NiCo2(0001) [#164], 6.0 Å thin film by LDA → workfunction 5.51 eV
bcc Mo(110), 11.2 Å thin film by PBE → workfunction 4.49 eV [experiment: work function = 4.95 eV ((110) face)]
MoW2(001) [#139], 4.7 Å thin film by PBE → workfunction 3.44 eV
CdAg2Li, film, in (110) orientation,, film thickness ~9 Å by PBE → workfunction 3.71 eV
TaVN2 [Imm2], (100) surface, 5.7 Å film by PBE → workfunction 3.82 eV
L10 CoNi [P4/mmm], (110) surface, 6.9 Å film by PBEsol → workfunction 4.84 eV
C16 NiZr2(101), 10.2 Å thin film by r2SCAN → workfunction 3.54 eV
NaBi, (110) film, about 12 Å thick ({100} on the underlying cubic axes) by PBEsol → workfunction 3.55 eV
Ge2C3 [#160], nanosheet, layer number N = 1 by LDA (remark: doubtful) → workfunction 4.74 eV
rock-salt ScN(001) [#225], 9.0 Å thin film by WC → workfunction 3.52 eV
ZrNbC2 [R-3m], (11-20) surface, 9.6 Å film by PBE → workfunction 3.54 eV
FeSb2(010) [#58], 12.9 Å thin film by r2SCAN (remark: doubtful) → workfunction 4.78 eV